{"formula": "rhombohedral intermetallic Ir3Au2", "sg": "R-3m", "case": "(01-18) face", "xc": "DFT-r2SCAN", "WF [eV]": 5.5}
{"formula": "spinel CdSc2Se4", "xc": "DFT-HSE06", "computed Eg (direct) [eV]": 1.37}
{"formula": "MoGeSi", "sg": "P4/nmm", "case": "(001) surface", "xc": "DFT-r2SCAN", "WF [eV]": 4.5}
{"formula": "trigonal Ca2YbO3 (calcium ytterbium oxide)", "sg": "P-3m1", "case": "(10-12) face", "xc": "DFT-r2SCAN", "surface energy γ [J/m²]": 0.7}
{"formula": "tetragonal Ba3Hf2O7 (barium hafnium oxide)", "sg": "I4/mmm", "xc": "r²SCAN, at 300 K with vibrations", "V(300 K) from r2SCAN with phonon contributions [A^3/atom]": 15.99}
{"formula": "rhombohedral Gd6TeO12", "sg": "R-3", "xc": "derived from displacements and Berry phases for the dielectric response (r²SCAN)", "average polar-mode frequency ⟨ω⟩ [cm-1]": 211}
{"formula": "orthorhombic Gd3AlS6 (gadolinium aluminum sulfide)", "sg": "Cmc2_1", "xc": "DFT-r2SCAN", "volume per atom [A^3/atom]": 23}
{"formula": "monoclinic YScO2(O2)", "sg": "Cm", "xc": "r²SCAN, of the electrons alone, at long wavelengths", "optical birefringence": 0.175, "refractive index": 2.049}
{"formula": "orthorhombic Hg2ZnSe2S", "sg": "Cmc2_1", "xc": "r²SCAN+rVV10", "G [GPa]": 18, "Young's modulus of elasticity [GPa]": 48}
{"formula": "chalcopyrite zinc silicon arsenide", "xc": "G₀W₀@r²SCAN, with spin-orbit coupling where it matters, at 300 K", "n-type DOS effective mass md* at the G₀W₀ level [m₀]": 0.59}
{"formula": "La3S4", "sg": "I-43d", "xc": "isotropic Eliashberg theory in r²SCAN", "r2SCAN superconducting transition temperature from isotropic Eliashberg theory [K]": 16.2, "expt.": "superconducting temperature = 8.25 K (by two different methods)"}
{"formula": "tetragonal CuZn2GaS4 (copper zinc gallium sulfide)", "sg": "I-4", "xc": "DFT-r2SCAN", "remark": "without LO-TO splitting", "maximum zone-center phonon frequency (no LO-TO splitting) [cm-1]": 358}